compound	space group	experiment	functional	remark	maximum zone-center phonon frequency (no LO-TO splitting) [cm^-1]
Hg(IO3)2	P21	-	r2SCAN+rVV10	without LO-TO splitting	805
BiSbSe2I2	P21/m	-	r2SCAN+rVV10	without LO-TO splitting	216
Cs4Mo3Re2O18	C2/c	-	r²SCAN	without LO-TO splitting	1000
PrScO3	Pnma	-	LDA	without LO-TO splitting	682
langasite-type La3Ga5ZrO14	-	-	r²SCAN	without LO-TO splitting	752
potassium borohydride	F-43m	KBH4 (Fm-3m): highest zone-centre phonon = 2312 cm⁻¹ (powder, 295 K, Raman)	r²SCAN	without LO-TO splitting	2375
Lu2Zr3O9	P1	-	r²SCAN	without LO-TO splitting	765
LiBiSe2	R-3m	-	GGA-PBEsol	without LO-TO splitting	230
LuInS2	R-3m	-	r2SCAN+rVV10	without LO-TO splitting	283
RaAg2S2	P-3m1	-	r²SCAN	without LO-TO splitting	257
KGe5As5P2	C2/m	-	r2SCAN+rVV10	without LO-TO splitting	369
TlCuZnS2	I-4m2	-	r2SCAN+rVV10	without LO-TO splitting	295
K2Hg6S7	P-42_1m	-	r²SCAN	without LO-TO splitting	356
KMgP	P4/nmm	-	r²SCAN	without LO-TO splitting	347
Tl2BaSnTe4	I-42m	-	r2SCAN+rVV10	without LO-TO splitting	170
pyrite-type CdSe2	-	-	r2SCAN+rVV10	without LO-TO splitting	272
Ag(NH3)Br	P2_1/m	-	r2SCAN+D4	without LO-TO splitting	3502
Pd2TiTe2	P-4m2	-	GGA-PBEsol	without LO-TO splitting	241
Na2PbSCl2	I4/mmm	-	r²SCAN	without LO-TO splitting	194
Cs2Pb3Te3Cl2	I4/mmm	-	r2SCAN+rVV10	without LO-TO splitting	148
InBO2	P2_1	-	r2SCAN+rVV10	without LO-TO splitting	1409
La2SnS4	I-42d	-	r2SCAN+rVV10	without LO-TO splitting	283
RbCaRhH6	F-43m	-	r²SCAN	without LO-TO splitting	1897
KNaAl2Se4	C2	-	r2SCAN+rVV10	without LO-TO splitting	428
cesium zinc trifluoride	P6_3/mmc	-	r²SCAN	without LO-TO splitting	437
RhReAs2Te2	Pc	-	r2SCAN+rVV10	without LO-TO splitting	302
TaO2(ClO2)	Cc	-	r2SCAN+rVV10	without LO-TO splitting	951
potassium pentaselenide	Cmcm	-	r2SCAN+rVV10	without LO-TO splitting	258
LuScW2N6	Pc	-	r2SCAN+rVV10	without LO-TO splitting	968
sodium tetrathiostannate	P-42_1c	-	r2SCAN+rVV10	without LO-TO splitting	349
sodium orthoborate	Cmc2_1	-	GGA-PBEsol	without LO-TO splitting	1242
LiAlI4	Pmn21	-	r2SCAN+rVV10	without LO-TO splitting	364